KO3Br (space group R3m, rhombohedral) by DFT (PBEsol) → calculated band gap E_g 3.84 eV
hexagonal-diamond germanium (space group P6_3/mmc, hexagonal), +1% axial strain along [11-20] at fixed cross-section by DFT (PBEsol) → lowest Γ-point phonon frequency excluding acoustic modes (imaginary reported as negative) 45.93 1/cm
BiGaSeTe2, two-dimensional crystal by PBE0@PBE → electron affinity χ 3.90 eV
Pb2TiNbO6 (space group P4/mmm, tetragonal) by DFT-LDA → heat of formation -2.50 eV per atom
Ge2Mn2O5 (space group P-3m1, trigonal) by DFT-LDA → magnetic moment per atom 0.63 μ_B/atom
Y2Se2HI (space group Pmm2), +1.5% biaxial strain in the (010) plane by PET-MAD-S 1.6 (machine-learned potential) → strain energy per atom 2.946 meV per atom, mean in-plane stress σ_∥ (positive = tensile) 1.219 GPa
Sr2ScTaO6 (space group P4/mmm, tetragonal) by r2SCAN meta-GGA → V/N 13.4 A^3/atom
Sc3BPb (space group Pm-3m) by MACE-MPA-0 (machine-learned potential) → heat of formation -0.48 eV per atom
Hg3S2Se (space group P3m1, trigonal), P = 6 GPa by DFT-LDA → V/N 23.8 A^3/atom
2H-gallium(II) sulfide by r2SCAN+D3(BJ) → V/N 21.5 A^3/atom; vs expt.: volume 21.57 Å³/atom (diffraction)
15R-ZnS (space group R3m), -3% biaxial strain in the (0001) plane by DFT (PBE) → lattice parameter a 3.733 Å, c 48.08 Å, ρ 4.182 g/cc, avg. NN distance r_NN 2.321 Å, minimum first-shell coordination distance d_min of Zn 2.320 Å, maximum first-shell bond length around zinc 2.348 Å; vs expt.: unstrained ZnS (SiC-type polytype, c = 46.79 A, R3m): a = 3.822, c = 46.79 Å; unstrained ZnS (wurtzite, P63mc): density 4 g/cm³ (specific gravity)
CuAu-ordered GaAlN2 (space group P-4m2), -3% uniaxial strain along [001] by HSE06 hybrid DFT → calculated band gap E_g 4.25 eV